We ran hybrid DFT (HSE06) on C10H8I2N2Pt (C2/c) (remark: doubtful) and found that its electron effective mass is 2.67 electron masses.

We ran GLLB-SC on GeClBr (C2/m) (at 4 GPa) and found that its calculated smallest direct gap is 3.519 eV.

When TaW2Ga (Ama2) is calculated with SevenNet-0 (machine-learned potential) (remark: without LO-TO splitting), the highest zone-center phonon is 222 cm⁻¹.

We ran DFT (r2SCAN) on Sr2Bi2O7 (C2/m) and found that its calculated band gap is 1.44 eV.

When double perovskite LiLa2TaO6 is calculated with r²SCAN+SOC, the volume is 12.9 Å³ per atom.

We ran DFT-LDA on Ca3MgZn2N2As2 (Pm) (remark: doubtful: it includes the strain energy of another functional's geometry) and found that its formation energy is -0.88 eV per atom.

When Li3AcSb2 (P-3m1) (on the lattice of Li3AcBi2) is calculated with SevenNet-l3i5 (machine-learned potential), the bulk modulus is 29 GPa.

When Y3Hg4Al2 (C2/m) is calculated with DFT-LDA, the density of states within about 0.2 eV of the Fermi level is 0.579 states/eV per atom.

We ran PET-OMAD-S (machine-learned potential) on Sn2TiO4 (P4_2/mbc) (-3% uniaxial strain along [110]) and found that its energy relative to the unstrained cell is 4.276 meV/atom and its uniaxial stress, positive in tension is -3.052 GPa.

We ran MACE-MPA-0 (machine-learned potential) on Rh3Ni5 (I-4m2) and found that its bulk modulus is 217 GPa.

When manganese disilicide (MnSi2) (P4/mmm) is calculated with PET-OMat-S (machine-learned potential), the elastic constant C44 is 77.70 GPa, the Poisson's ratio (Hill average) is 0.293, the longitudinal speed of sound in a polycrystal is 7.732 km/s, the transverse speed of sound in a polycrystal is 4.183 km/s and the elastic Debye temperature is 586.4 K.

We ran DFT (r2SCAN) on Pt7Ge (Fm-3m) (+2% uniaxial strain along [110], other dimensions held) and found that its mean distance to the nearest neighbour is 2.786 Å, its shortest distance from Ge to its first shell of neighbours is 2.786 Å and its longest distance from Ge to its first shell of neighbours is 2.842 Å.

When Nb6MnMg (Pm-3) is calculated with hybrid DFT (HSE06), the volume is 16.9 Å³ per atom.

We ran MS-PBEl on V2Ta4C3N3 (P3m1) and found that its density of states within about 0.4 eV of the Fermi level is 0.572 states/eV per atom.

We ran HISS on LaMn2 (Fd-3m) (remark: not the ground state) and found that its calculated band gap is 0.00 eV.

When Cd5SnS5Se (Cm) is calculated with HSE06@PBE, the calculated band gap is 1.84 eV.

When K2CdGeTe4 (I-42m) is calculated with GW (G0W0@PBEsol), the calculated band gap is 1.51 eV.

When TiNb2Ru4Al (R3m) (R3m order with 50% unlike pairs) is calculated with hybrid DFT (HSE06), the density of states within about 0.4 eV of the Fermi level is 0.264 states/eV per atom.

We ran DFT (r2SCAN) on Pd3FePt4 (P4/mmm) (on the lattice of Mn3FePt4) and found that its density of states within about 0.2 eV of the Fermi level is 1.123 states/eV per atom, its spin polarisation near the Fermi level is -10.58 % and its largest spin moment on one atom is 3.421 μB.

When M'-YTaO4 (P2/c) (+1.2% shear strain between [010] and [001]) is calculated with hybrid DFT (HSE06), the calculated smallest direct gap is 6.147 eV, the hole mass (harmonic mean over directions) is 1.897 m_e, the energy relative to the unstrained cell is 0.351 meV/atom and the shear stress is 0.768 GPa. When unstrained YTaO4 (C2/c) is measured, the optical gap is 5.0 eV (single crystal, absorption edge from Tauc plots of polarized transmittance).

We ran DFT-LDA on Sb5Te2 (I4/mmm) and found that its density of states within about 0.2 eV of the Fermi level is 0.623 states/eV per atom.

When Sn6AlGaN2 (Amm2) is calculated with DFT-LDA (remark: doubtful), the density of states within about 0.2 eV of the Fermi level is 0.383 states/eV per atom.

We ran hybrid DFT (HSE06) on NaCaClBr2 (Cmcm) and found that its calculated smallest direct gap is 5.576 eV.

When Zr6N (P-31m) is calculated with OFR2, the density of states within about 0.2 eV of the Fermi level is 0.860 states/eV per atom.